BaMgAl3 in I-4m2, uniaxial strain ε = -1% along [100]; optB88-vdW; average volume per atom: 25 Å^3/atom
TaPd2Ni in P4/mmm; DFT-PBEsol; near-Fermi-level density of states (DOS, window half-width ≈ 0.2 eV): 1.619 states/eV per atom; average Fermi velocity: 1.895 10⁵ m/s; spin polarization around the Fermi energy: 9.12 %; maximum spin magnetic moment on a single atom: 0.117 Bohr magnetons
Mg4Zn2S4TeSe in Cm; DFT-HSE06; CBM effective mass: 0.22 m_0
AlSe in Immm; DFT (LDA); theoretical energy band gap: 0.0 eV
TiPt2S2Se4 in P3m1, under 1 GPa pressure; r²SCAN+D3(BJ); unit-cell parameter a: 3.610 Å; unit-cell edge length c: 16.22 Å; density ρ: 7.419 g/cm^3; average nearest-neighbor distance: 2.469 Å; minimum first-shell coordination distance d_min of Ti: 2.438 Å; maximum first-shell bond length around titanium: 2.585 Å
Ge2SSe3 in C2; DFT-PBEsol; compression modulus: 19 GPa
HfZrNbN3 in P-6m2; HISS; theoretical energy band gap: 0.0 eV
Pb2Ca2IBr7 in Cm; DD-r²SCANH; theoretical energy band gap: 4.8 eV
Cd3S2Te in Cmc21; DFT-HSE06; theoretical energy band gap: 1.9 eV
La4PdPtSi6 in C2; DFT-PBEsol; near-Fermi-level density of states (DOS, window half-width ≈ 0.4 eV): 0.499 states/eV per atom; G_Hill: 53.88 GPa; isotropic Young's modulus in the Voigt–Reuss–Hill (VRH) scheme: 137.6 GPa; maximum phonon frequency at Γ (simulation cell): 401.4 1/cm; enthalpy of mixing ΔH_mix from the Imm2 end members La2PdSi3 and La2PtSi3: -0.490 meV/atom; νH: 0.277
Ca4AsSeSCl in I-4m2, +0.5% uniaxial strain along [100]; PET-MAD-S 1.6 (machine-learned potential); average volume per atom: 25 Å^3/atom
PbSeS in Pmn21; PET-OMat-S (machine-learned potential) (remark: doubtful: the cell and its end members may not have kept one structure); enthalpy of mixing ΔH_mix from the Pnnm end members PbSe2 and PbS2: 10.57 meV/atom
CaAg4P2 in Cmmm, under 10 GPa pressure; HISS; near-Fermi-level density of states (DOS, window half-width ≈ 0.2 eV): 0.161 states/eV per atom
YCu3AgZn2 in Fmm2; DFT-PBEsol; enthalpy of formation: -0.2 eV atom⁻¹
Ba2CuO3 in Immm, +1.5% biaxial strain in the (001) plane, other dimensions held; DFT-r2SCAN; lowest zone-center optical phonon frequency (negative if imaginary): 85.68 1/cm
Sr2Cu2GeSi in P4mm; OFR2; near-Fermi-level density of states (DOS, window half-width ≈ 0.2 eV): 0.491 states/eV per atom
Ti6Cd2Cu in Fmmm; optPBE-vdW; near-Fermi-level density of states (DOS, window half-width ≈ 0.4 eV): 0.909 states/eV per atom
Cd4SnSe5 in I4/mmm; PET-OMat-S (machine-learned potential); G_Hill: 27.03 GPa; isotropic Young's modulus in the Voigt–Reuss–Hill (VRH) scheme: 69.65 GPa; c11: 87.70 GPa; c12: 41.52 GPa; c13: 33.72 GPa; c33: 100.7 GPa
Mg3ZnO4 in R-3m, -1.5% [0001] uniaxial strain, lateral dimensions fixed; DFT-PBEsol; theoretical energy band gap: 3.4 eV
TiTe in Pnma; PET-OMat-S (machine-learned potential); average volume per atom: 22 Å^3/atom [experiment: TiTe (P63/mmc): volume = 20.34 Å³/atom (diffraction)]
Rb2ClBr in P4/mmm; DFT-r2SCAN; lowest zone-center optical phonon frequency (negative if imaginary): 33.80 1/cm
ZrHf2SSe5 in P3m1, on the lattice of ZrPt2SSe5; DFT (LDA); near-Fermi-level density of states (DOS, window half-width ≈ 0.2 eV): 0.144 states/eV per atom
AlB2-type MnB2 in P6/mmm; rSCAN; net spin moment: 0.0 μ_B/atom [experiment: saturation moment per atom = 0.0833 μB (AlB2 type, bulk magnetic measurements)]
Re4S4TeSe3 in R3m; MACE-MPA-0 (machine-learned potential); transverse elastic wave velocity in the polycrystal: 2.366 km/s; θD from elastic constants: 289.6 K
CsScSe2 in R-3m, in the CsScS2 lattice; DFT (LDA); theoretical Eg (direct): 1.738 eV
RuCu in Pmma; DFT-HSE06; average volume per atom: 13 Å^3/atom
CsMgN3O6 in R3; DFT-r2SCAN (remark: without LO-TO splitting); highest phonon wavenumber at q = 0 (without LO–TO splitting): 1422 1/cm
ZrNi4Ag in F-43m; EAM (force field); average volume per atom: 13 Å^3/atom
Mn5Al2 in R-3m; SevenNet-0 (machine-learned potential); average volume per atom: 12 Å^3/atom
Na4SiCN4 in C2/m; DFT-r2SCAN; lowest zone-center optical phonon frequency (negative if imaginary): 109.0 1/cm; ⟨ε∞⟩: 3.122; static refractive index n(0) averaged over directions: 1.767
hcp Ag in P63/mmc, -1% biaxial strain in the (11-20) plane; DFT-r2SCAN; density ρ: 10.42 g/cm^3; average nearest-neighbor distance: 2.874 Å; minimum first-shell coordination distance d_min of Ag: 2.874 Å; maximum first-shell bond length around silver: 2.926 Å; strain along the (11-20) plane normal: 1.366 % [experiment: unstrained Ag (Fm-3m): density = 10.5 g/cm³ (bulk)]
TiCoGe in P-62m, +1.2% biaxial strain in the (0001) plane; WC; spin polarization around the Fermi energy: 13.49 %; maximum spin magnetic moment on a single atom: 0.324 Bohr magnetons